{"formula": "Cd(HF)(AsF6)2", "sg": "P21/c, monoclinic", "xc": "r2SCAN meta-GGA", "atomic volume [A^3/atom]": 13.3, "experimental value": "volume 13.16 Å³/atom (200 K, diffraction)"}
{"formula": "Li3AlP2", "sg": "Cmce, orthorhombic", "xc": "r2SCAN meta-GGA", "atomic volume [A^3/atom]": 16.3}
{"formula": "LaB2N3", "sg": "P6/mmm, hexagonal", "xc": "HSE06+D3", "atomic volume [A^3/atom]": 15.3}
{"formula": "thallium oxychloride", "sg": "Pmmn, orthorhombic", "xc": "r2SCAN+rVV10", "atomic volume [A^3/atom]": 20.9}
{"formula": "tungsten diselenide", "sg": "P-62c, hexagonal", "xc": "optB86b-vdW", "atomic volume [A^3/atom]": 21.5, "experimental value": "WSe2 (P63/mmc): volume 20.15 Å³/atom (diffraction)"}
{"formula": "beta-BaCu4S3", "xc": "r2SCAN meta-GGA", "atomic volume [A^3/atom]": 17.9, "experimental value": "volume 18.24 Å³/atom (diffraction)"}
{"formula": "La2Cu10H", "sg": "Amm2, orthorhombic", "case": "spin-restricted", "xc": "r2SCAN meta-GGA", "atomic volume [A^3/atom]": 14.6}
{"formula": "CrSi2", "sg": "I4/mmm", "xc": "DFT (PBE)", "atomic volume [A^3/atom]": 11.9, "experimental value": "CrSi2 (P6422): volume 12.02 Å³/atom (diffraction)"}
{"formula": "BaMg2Bi2", "sg": "P-3m1", "xc": "r2SCAN+rVV10", "atomic volume [A^3/atom]": 33.8, "experimental value": "volume 33.63 Å³/atom (diffraction)"}
{"formula": "TiNiPt2", "sg": "Cmcm, orthorhombic", "xc": "r2SCAN meta-GGA", "atomic volume [A^3/atom]": 13.9}
{"formula": "YPd2In", "sg": "Fm-3m", "xc": "r2SCAN meta-GGA", "atomic volume [A^3/atom]": 19.3}
{"formula": "SrCaSiSe2S2", "sg": "Pnma", "xc": "r2SCAN meta-GGA", "atomic volume [A^3/atom]": 28.5}
{"formula": "scandium oxyiodide", "sg": "C2/m, monoclinic", "xc": "r2SCAN+D4", "atomic volume [A^3/atom]": 22.5}
{"formula": "half-Heusler MgNiSb", "sg": "F-43m", "xc": "r2SCAN meta-GGA", "atomic volume [A^3/atom]": 18.3}
{"formula": "PtBe", "sg": "Pm-3m, cubic", "xc": "r2SCAN meta-GGA", "atomic volume [A^3/atom]": 11.3}
{"formula": "SrHgI", "sg": "R-3m, rhombohedral", "xc": "r2SCAN meta-GGA", "atomic volume [A^3/atom]": 39.2}
{"formula": "Rb2Cu9S6", "sg": "Pmm2", "xc": "r2SCAN meta-GGA", "atomic volume [A^3/atom]": 18.6}
{"formula": "BaSn", "sg": "Cmcm, orthorhombic", "xc": "DFT (PBE)", "atomic volume [A^3/atom]": 40.2, "experimental value": "volume 38.53 Å³/atom (diffraction)"}
{"formula": "LiErS2", "sg": "R-3m, rhombohedral", "xc": "r2SCAN meta-GGA", "atomic volume [A^3/atom]": 19.9}
{"formula": "Ca3SbO", "sg": "Pm-3m, cubic", "xc": "DFT (PBE)", "atomic volume [A^3/atom]": 22.3}
{"formula": "YScO2Te", "sg": "I4mm", "xc": "HSE06 hybrid DFT", "atomic volume [A^3/atom]": 17.6}
{"formula": "rubidium orthosilicate", "sg": "P42/nmc, tetragonal", "xc": "r2SCAN meta-GGA", "atomic volume [A^3/atom]": 19.3}
{"formula": "Hg4Se3S5O28", "sg": "P1, triclinic", "xc": "HSE06+D3", "atomic volume [A^3/atom]": 15.3}
{"formula": "YNiBC", "sg": "P4/nmm", "xc": "r2SCAN meta-GGA", "atomic volume [A^3/atom]": 12.0}
{"formula": "LaPd", "sg": "Pnma", "xc": "r2SCAN meta-GGA", "atomic volume [A^3/atom]": 25.5}
{"formula": "CsRh2P2", "sg": "I4/mmm, tetragonal", "xc": "DFT (PBE)", "atomic volume [A^3/atom]": 22.7}
{"formula": "Hf(HPO3)2", "sg": "P21/c, monoclinic", "xc": "r2SCAN+rVV10", "atomic volume [A^3/atom]": 14.7}
{"formula": "BaLaAu2Ge2", "sg": "P-3m1, trigonal", "xc": "DFT (PBE)", "atomic volume [A^3/atom]": 26.5}
{"formula": "Nb3V2Si3", "sg": "P63/mcm, hexagonal", "xc": "r2SCAN meta-GGA", "atomic volume [A^3/atom]": 14.7}
{"formula": "La2SbO2", "sg": "I4/mmm, tetragonal", "xc": "r2SCAN+rVV10", "atomic volume [A^3/atom]": 22.8}
{"formula": "cesium nonachlorodithallate(III)", "sg": "P-3m1, trigonal", "xc": "r2SCAN+rVV10", "atomic volume [A^3/atom]": 30.3, "experimental value": "Cs3Tl2Cl9 (R-3c): volume 30.91 Å³/atom (diffraction)"}
{"formula": "CaLa", "sg": "P4/mmm, tetragonal", "xc": "r2SCAN meta-GGA", "atomic volume [A^3/atom]": 40.2}